C2HgN2S2 in C2/m
functional: PET-OMAD-S+D3(BJ) (machine-learned potential)
volume: 18.2 Å³/atom
experiment: volume = 20.12 Å³/atom (diffraction)

TiCoAgCu in F-43m
functional: r²SCAN
density of states within about 0.2 eV of the Fermi level: 0.554 states/eV per atom
mean Fermi velocity: 3.744 10⁵ m/s
spin polarisation near the Fermi level: 31.49 %
largest spin moment on one atom: 1.709 μB

GaBNP in P3m1
functional: MS2
density of states within about 0.2 eV of the Fermi level: 0.113 states/eV per atom

cobalt monosilicide in Pnma, +2.4% biaxial strain in the (001) plane
functional: GFN1-xTB (tight binding)
remark: doubtful: it relaxed to a cell whose proportions differ from the given one's by over 8%
lowest optical phonon at the zone centre (negative if imaginary): 104.2 cm⁻¹

Sc5InYN7 in R3m
functional: HISS
theoretical band gap: 1.79 eV

KCdTlCl6 in P312
functional: GGA-PBEsol
bulk modulus: 16 GPa

Mg3Pt2Cu in Cmmm
functional: mBEEF
theoretical band gap: 0.00 eV

Pb3W2N6 in I4/mmm
functional: GGA-PBEsol
volume: 15.1 Å³/atom

SnHfSi2O8 in P2/m
functional: r²SCAN
theoretical band gap: 2.68 eV

CsGaCl3 in P-1
functional: GGA-PBEsol
mean electron effective mass: 0.92 m_e

beryllium selenide in P4/nmm
functional: PET-OMAD-S+D3(BJ) (machine-learned potential)
lowest optical phonon at the zone centre (negative if imaginary): 136.2 cm⁻¹

CsRbK2CuAs2 in R3m
functional: GGA-PBEsol
theoretical band gap: 0.00 eV